Simulation summary

monoclinic GaSe₄Ta (No. 10) was studied in revPBE, where its density of states within about 0.2 eV of the Fermi energy equals 0.291 states/eV per atom. rock-salt HfN (No. 225) ((001)-plane biaxial strain: -1%) was studied in PET-OMat-S (machine-learned potential), where its mean atomic volume equals 11.5 Å^3/atom. As measured, unstrained HfN (Fm-3m) has a volume of 11.53 Å³/atom (diffraction). monoclinic ordered Mg₀.₇₅Cd₀.₁₂₅Zn₀.₁₂₅O (No. 10) (+1.5% equibiaxial strain in (010), other strain components zero) was studied in r²SCAN, where its calculated band gap equals 3.23 eV. Within TPSS, trigonal Al₃AsB₃N₅ (No. 156) (fixed Al₃B₃N₅P cell) is found to have a density of states within about 0.4 eV of the Fermi energy of 0.199 states/eV per atom. Within optB86b-vdW, monoclinic O₅Ta₂ (No. 12) (+2% equibiaxial strain in (100), other strain components zero) (remark: doubtful) is found to have a hole effective mass (harmonic mean over directions) of 1.323 m₀. rhombohedral S₆Sb₂TiZn (No. 146) was studied in GGA-PBE, where its mean atomic volume equals 22.3 Å^3/atom. Within LDA, ZrTi3O8 (C2/m) (at 6 GPa) is found to have a distance from O to its farthest first-shell neighbor of 2.054 Å and a relative volume change of -2.407 %. rhombohedral AlCu₂Ni₂ (No. 166) was studied in PET-OMat-S (machine-learned potential), where its shear modulus (VRH average) equals 56.70 GPa, its Young's modulus E in the Hill approximation equals 151.0 GPa, its second-order elastic constant C11 equals 229.9 GPa, its second-order elastic constant C12 equals 104.7 GPa, its second-order elastic constant C13 equals 98.69 GPa and its second-order elastic constant C33 equals 284.9 GPa. Within HSE, tetragonal HfO₂ is found to have a calculated minimum direct band gap of 6.378 eV. When HfO2 (phase not stated) is measured, the smallest direct gap is 5.9 eV. Within r²SCAN, orthorhombic CuSScTe (No. 25) is found to have a formation energy per atom of -1.10 eV atom⁻¹. rhombohedral ordered PbGe₀.₅Si₀.₅ (No. 160) was studied in MACE-MPA-0 (machine-learned potential), where its shear modulus (VRH average) equals 6.86 GPa, its Young's modulus E in the Hill approximation equals 19.48 GPa, its second-order elastic constant C11 equals 58.90 GPa, its second-order elastic constant C12 equals 29.58 GPa, its second-order elastic constant C13 equals 31.86 GPa and its second-order elastic constant C33 equals 64.70 GPa. trigonal Pb₆S₅Se (No. 164) was studied in LDA (remark: doubtful), where its electron effective mass equals 0.13 m₀. hexagonal NbSbTe₄ (No. 187) (uniaxial strain ∥ [11̄00]: -1.2%) was studied in r²SCAN, where its density of states within about 0.2 eV of the Fermi energy equals 0.828 states/eV per atom. Within GGA-PBE, cubic BaTiO3 (Pm-3m) (+3% biaxial strain in the (001) plane) is found to have a mean atomic volume of 13.6 Å^3/atom. Experimentally, unstrained BaTiO3 (Pm-3m) has a volume of 12.87 Å³/atom (diffraction). orthorhombic ordered Sn₀.₅Si₀.₅ZrO₄ (No. 35) was studied in GGA-PBEsol, where its hole effective mass (harmonic mean over directions) equals 2.056 m₀. Within MACE-MPA-0 (machine-learned potential), rhombohedral O₃Sc₂ (No. 167) (at 6 GPa) is found to have a mean atomic volume of 11.5 Å^3/atom. Experiment gives O3Sc2 (Ia-3) at ambient pressure a volume of 11.89 Å³/atom (296 K, diffraction). Within PET-OMAD-S+D3(BJ) (machine-learned potential), Mg2Cd2SeTe3 (Cm) (-0.8% uniaxial strain along [001]) is found to have a mean atomic volume of 30.7 Å^3/atom. Within LDA, hexagonal AsF₂KPb₂ (No. 187) (at 2 GPa) is found to have a mean atomic volume of 21.0 Å^3/atom. Within MACE-MPA-0 (machine-learned potential), Ag3Zn3Ga2 (P-6m2) is found to have a lowest ω_opt(Γ) (< 0 if imaginary) of 49.41 1/cm. tetragonal Fe₃Mn₃Pt₂ (No. 115) was studied in LDA (remark: not the ground state), where its density of states within about 0.2 eV of the Fermi energy equals 1.872 states/eV per atom, its spin polarisation near the Fermi level equals 8.01 % and its maximum site-projected spin moment equals 2.549 μ_B. cubic HfO₄Si (No. 216) was studied in GW (G₀W₀@LDA), where its calculated minimum direct band gap equals 7.363 eV. Within HSE06@PBE, a sheet of PbSnCl4 (+2% uniaxial strain along a shortest lattice vector) (remark: doubtful: the step to a band edge, which was taken from another method's bands, may not hold here) is found to have a calculated band gap of 3.29 eV. Within SevenNet-l3i5 (machine-learned potential), rhombohedral Co₆FeMnSi₈ (No. 146) is found to have a mean atomic volume of 11.0 Å^3/atom. Within r²SCAN+rVV10, orthorhombic GaIn₃NSb₃ (No. 25) is found to have a density of states within about 0.2 eV of the Fermi energy of 0.172 states/eV per atom.